The (1 0 0) surface plane of aluminate sodalite Cd₄Al₆O₁₂Te was studied in r2SCAN meta-GGA (remark: perhaps lowered by a distortion), where its surface energy equals 1.63 J/m².
Ca2ScTaO6 (space group P21/c) was studied in r2SCAN meta-GGA, where its volume equals 12.2 Å³/atom.
Nb3Bi (space group Pm-3n) was studied in r2SCAN meta-GGA, where its mass density equals 10.56 g cm⁻³, its energy above the lowest-energy combination of other phases equals -5 meV per atom, its atomization energy per atom equals 5.44 eV/atom and its DOS at the Fermi level equals 0.31 per eV per atom.
Within a photodiode's simulation (drift-diffusion from r2SCAN and HSE06, with an input set by hand), alpha-B₂O₃ (wavelength: 248, thickness: 2000, diameter: 50, bias: 3, gap: HSE06, bands: semilocal, hole mobility: 0.31) (remark: with an input set by hand) is found to have a QE (λ = 248 nm) of 0.00 % and a bandwidth-efficiency product (BEP) of 0.00 GHz.
Sr4Cd2N (space group I41/amd) was studied in r2SCAN meta-GGA, where its E_f equals -0.46 eV/atom.
The (1 1 4) surface plane of Mn₃Co₄Si (space group I4/mmm, tetragonal) was studied in r2SCAN meta-GGA, where its WF equals 4.50 eV.
Ti₅Mo₃ (space group C2/m, monoclinic) was studied in r2SCAN meta-GGA, where its E_f equals -0.07 eV/atom.
Ti₃Ga₂Al₃ (space group Pmmm, orthorhombic) was studied in r2SCAN meta-GGA, where its mass density equals 4.86 g cm⁻³, its energy above the lowest-energy combination of other phases equals 19 meV per atom, its atomization energy per atom equals 4.28 eV/atom and its DOS at the Fermi level equals 0.45 per eV per atom.
Within r2SCAN meta-GGA, Lu2Hf2O7 (space group C2/m) is found to have a mass density of 7.92 g cm⁻³, an energy above the lowest-energy combination of other phases of 129 meV per atom and an atomization energy per atom of 7.47 eV/atom. As measured, Lu2Hf2O7 (disordered fluorite, Fm-3m) has a density of 9.4 g/cm³ (approximate value).
Within r2SCAN+rVV10, Mg₂Cd₂TeSe₃ (space group C2, monoclinic) is found to have a mass density of 4.61 g cm⁻³, an energy above the lowest-energy combination of other phases of 49 meV per atom and an atomization energy per atom of 3.11 eV/atom.
hollandite-type KMn₆O₁₂ (space group I4/m, tetragonal) was studied in HSE06 hybrid DFT, where its calculated VBM–CBM gap equals 1.44 eV.
ErCrTeO6 (space group P-31c) (temperature: 300, mass of: Er, mass: 45.0) was studied in Boltzmann equation in r2SCAN+U, with Er's mass set to 45, where its mean relative phonon linewidth at 300 K (BTE, r2SCAN+U, one element's mass changed) equals 0.86 %, its off-diagonal fraction of the phonon thermal conductivity at 300 K in an r2SCAN+U BTE calculation with the mass of one atomic species changed equals 2.58 %, its τ_4ph⁻¹/τ_tot⁻¹ of heat-carrying modes (300 K, BTE, r²SCAN+U, modified mass for one element) equals 2.2 % and its phonon mean free path at 50% cumulative lattice thermal conductivity at 300 K (BTE, r2SCAN+U, one element's mass changed) equals 51.5 nm.
ordered ZnTe₀.₂₅Se₀.₇₅ (space group R3m, rhombohedral) was studied in DD-r2SCANH with spin-orbit coupling, where its offset of the lowest direct gap above the band gap computed with DD-r²SCANH equals 0.00 eV.
Within r2SCAN meta-GGA, ordered Hf₀.₃₇₅Zr₀.₆₂₅N (space group P6̄m2, hexagonal) is found to have a volume of 11.9 Å³/atom.
Within r2SCAN+rVV10, HgBiSb (space group R3m, rhombohedral) is found to have a net spin moment of 0.00 μB/atom.
Within r2SCAN meta-GGA, Mn3Ga2Al2 (space group I4/mmm) is found to have a mass density of 5.95 g cm⁻³, an energy above the lowest-energy combination of other phases of 65 meV per atom, an atomization energy per atom of 3.42 eV/atom and a DOS at the Fermi level of 0.34 per eV per atom.
HfSeI (space group Pmmn, orthorhombic) was studied in r2SCAN, from the optical spectrum, where its free-carrier plasma energy equals 3.83 eV.
The (0 0 1) surface plane of SrLa₂O₄ (space group Cmce, orthorhombic) was studied in r2SCAN meta-GGA (remark: perhaps lowered by a distortion), where its surface energy equals 0.44 J/m².
BaInGeF (space group P3m1) was studied in HSE06 hybrid DFT, where its calculated smallest direct gap equals 0.77 eV, its bandgap calculated with spin–orbit coupling (SOC) equals 0.65 eV, its mass density equals 5.48 g cm⁻³ and its energy above the lowest-energy combination of other phases equals 141 meV per atom.
Within r2SCAN meta-GGA, the (1 1 3̄) surface plane of Sr₂La₂Cr₃SbO₁₂ (space group C2/m, monoclinic) is found to have a surface energy of 1.48 J/m².
LiZnPO₄ (space group Pna2₁, orthorhombic) was studied in r2SCAN meta-GGA, where its volume equals 11.8 Å³/atom. In the lab, LiZnPO4 (Cc) shows a volume of 11.97 Å³/atom (diffraction).
Within r2SCAN+rVV10, Zr₃SnO₈ (space group P4̄3m, cubic) is found to have an E_f of -3.30 eV/atom.
Within Boltzmann transport with scattering in proportion to the density of states (r2SCAN's bands fitted to HSE06's, with spin-orbit coupling), La₂ZnO₄ (space group Pnma, orthorhombic) (temperature: 900, bands: hse06, doping: 19) is found to have an n-type Seebeck coefficient S (10¹⁹ cm⁻³, 900 K, DOS-proportional scattering) of -315 uV/K and a p-type Seebeck coefficient S (10¹⁹ cm⁻³, 900 K, DOS-proportional scattering) of 568 uV/K.
Within r2SCAN+rVV10, the (1 1 1) surface plane of plagionite (Pb₅Sb₈S₁₇) is found to have a surface energy of 0.33 J/m².
Within perturbation theory (r2SCAN), HgZnSeS (space group R3m, rhombohedral) is found to have an ε∞ (AMSET input) of 8.0.
Within r2SCAN meta-GGA, Sn₂O₃ (space group P2₁/c, monoclinic) is found to have a volume of 15.4 Å³/atom.
Within HSE06+D3, LaOSe (space group Cmce, orthorhombic) is found to have a volume of 20.0 Å³/atom.
RbCaIBr₂ (space group P4mm, tetragonal) was studied in r2SCAN+rVV10, where its E_f equals -2.04 eV/atom.
Within r2SCAN+rVV10, YAlCO (space group R-3m) is found to have a mass density of 4.59 g cm⁻³, an energy above the lowest-energy combination of other phases of 56 meV per atom and an atomization energy per atom of 6.50 eV/atom.
SnGeS3 (space group P21/c) was studied in DD-RSH-CAM with spin-orbit coupling, where its calculated VBM–CBM gap equals 2.45 eV. Experiment gives it a band gap of 2.23 eV.
Within r2SCAN, for the best-conducting or the mean polarisation, InNb₂S₄ (space group Imm2, orthorhombic) (wavelength: 1240, thickness: 10) (remark: above a zero of ε1 at 0.82 eV that is too damped to count) is found to have an energy of the lowest-lying plasmon mode for the most conducting or the mean polarization of 8.64 eV.
The (1 1 0) surface plane of AgAlO₂ (space group Pna2₁, orthorhombic) was studied in r2SCAN meta-GGA (remark: may be polar), where its surface energy equals 1.17 J/m².